Simulation summary

According to LDA, MnGa4 in Im-3m (external pressure of 2 GPa) has an atomic volume of 16.0 Å3/atom.

At the PBEsol level, Cd3N2 in C2/m shows an atomic volume of 14.8 Å3/atom.

At the PBEsol level, Ta4C in I41/amd shows an atomic volume of 15.4 Å3/atom.

According to HSE06, Ag2CaSrCl6 in R3 has a computed energy gap of 4.09 eV.

According to r2SCAN, monoclinic WO3 in P2_1/c has an atomic volume of 13.5 Å3/atom. Experiment gives WO3 (P21/c) a volume of 13.22 Å³/atom (diffraction).

At the r2SCAN level, Pt2MgGa in P4/mmm (using the Pt2AgGa cell parameters) shows an in-plane ρ0 × λ (⊥ c) of 14.22 10⁻¹⁶ Ω m² and a c-axis resistivity–mean free path product of 11.79 10⁻¹⁶ Ω m².

At the r2SCAN level, Pd3Hf in Pm-3m shows an atomic volume of 15.7 Å3/atom. As measured, Pd3Hf (P63/mmc) has a volume of 15.57 Å³/atom (diffraction).

According to r2SCAN+D3(BJ)-ATM, Ta3NbW4 in Cmmm has an electronic density of states near the Fermi level (within about 0.2 eV) of 0.755 states/eV per atom.

According to revPBE0+SOC, Cs2ZrF6 in P-3m1 has an atomic volume of 22.1 Å3/atom. Experiment gives it a volume of 19.81 Å³/atom (diffraction).

According to AM05, Nb2AlC in R-3m has an electronic density of states near the Fermi level (within about 0.2 eV) of 0.539 states/eV per atom and a mean Fermi velocity ⟨vF⟩ of 4.134 10⁵ m/s.

According to MACE-MPA-0 (machine-learned potential), ScZnGaIn in Pmmm has a heat of formation of -0.38 eV per atom.

At the HISS level, V2AlC MAX phase in P6_3/mmc shows an atomic volume of 11.4 Å3/atom.